First-principles data

formula & symmetry & system & method & result & experiment \\
\hline
Ti3CN2 & P-3m1 & neutral C vacancy, 24-atom cell, from the pure elements & r2SCAN+D3(BJ) & formation energy E$_f$ 1.54 eV & - \\
gamma-SnF2 & P41212 & In substituting for Sn, 25% In & WC & net μ$_{spin}$ per cell 1 μB; largest atomic spin magnetic moment 0.292 μB & - \\
tetragonal BeZnO$_2$ & I$\bar{4}$2d & $\mathrm{Au_{Zn}}$, site fraction 1/10 & PBE+D3(BJ) & net μ$_{spin}$ per cell 1 μB; largest atomic spin magnetic moment 0.395 μB & - \\
fluorite-type LaH2 & Fm-3m & (111) surface, 9.7 Å film & r2SCAN+D4 & theoretical E$_{gap}$ 0.00 eV & bulk LaH2 (Fm-3m): band gap 0 eV (a metal, no gap) \\